Calculated properties

According to PBE+D3(BJ), TaPtSe4 (P2/m) has a formation energy of -0.44 eV atom⁻¹.
At the DFT-r2SCAN level, Sc<sub>3</sub>Ga<sub>2</sub>AlN<sub>6</sub> (Cm) (at p = 8 GPa) shows a lattice parameter a of 11.14 Å, a unit cell dimension b of 3.336 Å, a lattice constant c of 7.612 Å, a volumetric mass density of 4.545 g cm⁻³, an average distance from each atom to its closest neighbor of 1.946 Å and a smallest first-neighbour distance of nitrogen of 1.827 Å.
At the DFT-PBE level, NaNbO3 (R3c) shows a computed band-gap energy of 2.77 eV. In the lab, NaNbO3 (Pbcm) shows a band gap of 3.48 eV.
At the DFT-PBE level, V4MnGeSi2 (I4/mcm) shows a cell volume per atom of 13.1 Å^3/atom.
At the rSCAN level, HfCoGa (P-62m) (-4.5% biaxial strain in the (10-10) plane) shows a density of electronic states g(E) within roughly 0.2 eV on either side of the Fermi level of 0.642 states/eV per atom.
According to DFT-PBE, VNiF (R3m) (-2.25% (0001) biaxial strain, out-of-plane dimension fixed) has an average distance from each atom to its closest neighbor of 2.179 Å, a smallest first-neighbour distance of nickel of 2.390 Å and a first-shell Ni bond distance (max.) of 2.561 Å.
According to MACE-MPA-0 (machine-learned potential), tetragonal SrSnO3 (I4/mcm) has a cell volume per atom of 13.7 Å^3/atom. As measured, SrSnO3 (Pnma) has a volume of 13.07 Å³/atom (diffraction).
According to DFT-r2SCAN, Mo<sub>3</sub>CrN<sub>4</sub> (P-3m1) (uniaxial strain ε = -0.8% along [1-100]) has a cell volume per atom of 9.5 Å^3/atom.
At the DFT-HSE06 level, alpha-tin(II) selenide shows a computed direct gap E<sub>g</sub>,dir of 1.128 eV. Experiment gives it a smallest direct gap of 1.07 eV (orthorhombic (GeS-type, Pnma), single crystal, 20 K, photoreflectance).
According to DFT-PBEsol, Si2GeC (Cm) (+2% uniaxial strain along [010]) has a lattice parameter a of 12.49 Å, a unit cell dimension b of 3.520 Å, a lattice constant c of 6.076 Å, a volumetric mass density of 3.857 g cm⁻³, an average distance from each atom to its closest neighbor of 2.040 Å and a smallest first-neighbour distance of carbon of 1.896 Å.
At the PET-OMat-S (machine-learned potential) level, ScAlB<sub>4</sub> (Pmmm) shows a lowest optical phonon frequency at Γ (imaginary shown as negative) of 188.4 cm⁻¹.
According to RPBE+D4, cubic gallium(III) nitride has a cell volume per atom of 11.2 Å^3/atom. When GaN (P63mc) is measured, the volume is 11.52 Å³/atom (diffraction).
According to DFT-PBEsol, Mn<sub>2</sub>AlAs<sub>3</sub> (P-6m2) has a lattice parameter a of 3.750 Å, a lattice constant c of 8.141 Å, a volumetric mass density of 6.058 g cm⁻³, an average distance from each atom to its closest neighbor of 2.518 Å, a smallest first-neighbour distance of manganese of 2.479 Å and a first-shell Mn bond distance (max.) of 2.761 Å.
According to DFT-r2SCAN, Na<sub>4</sub>BiVO<sub>6</sub> (C2/c) has a net magnetic moment μ of 0.00 Bohr magnetons per atom.
At the DFT-PBEsol level, Li2HgSn (F-43m) (remark: without LO-TO splitting) shows a highest optical phonon frequency at Γ of 287 cm⁻¹.
According to PET-OMat-S (machine-learned potential), Sr2HfTiO6 (Pmm2) (+3% biaxial strain in the (010) plane) has a cell volume per atom of 14.0 Å^3/atom.
According to SevenNet-0 (machine-learned potential), InNO<sub>4</sub> (P3<sub>2</sub>21) (uniaxial strain ε = -2% along [11-20]) has a ΔE vs. the undeformed cell of 0.394 meV atom⁻¹ and a uniaxial stress σ (positive in tension) of -0.646 GPa.
At the DFT-r2SCAN level, ordered Ta<sub>0.5</sub>Nb<sub>0.5</sub>N (Pmma) (uniaxial strain ε = -0.5% along [010]) shows a computed band-gap energy of 0.00 eV.
At the PBE+D3(BJ) level, InAl<sub>2</sub>P<sub>3</sub> (P3m1) (at p = 4 GPa) shows a computed band-gap energy of 1.11 eV.
At the DFT-PBEsol level, ordered Hf<sub>0.25</sub>Zr<sub>0.75</sub>S<sub>2</sub> (Amm2) (remark: doubtful) shows a direction-averaged hole mass m<sub>h</sub> (harmonic mean) of 0.353 m_0.
According to optB88-vdW, hcp hafnium metal has a density of electronic states g(E) within roughly 0.2 eV on either side of the Fermi level of 0.793 states/eV per atom and an avg. Fermi velocity v<sub>F</sub> of 4.004 10⁵ m/s.
According to DFT-r2SCAN, orthorhombic H₂HgSnO₄ (Pmc2₁, orthorhombic) (+2% biaxial strain in the (001) plane) has a ΔE vs. the undeformed cell of 3.930 meV atom⁻¹ and a mean in-plane stress σ<sub>∥</sub> (positive = tensile) of 3.006 GPa.
At the DFT-PBE level, CdPdAl<sub>2</sub> (Fm-3m) shows a density of electronic states g(E) within roughly 0.2 eV on either side of the Fermi level of 0.576 states/eV per atom and an avg. Fermi velocity v<sub>F</sub> of 7.140 10⁵ m/s.
At the PBE+D3(BJ) level, Al2PSb (R3m) shows a cell volume per atom of 24.4 Å^3/atom.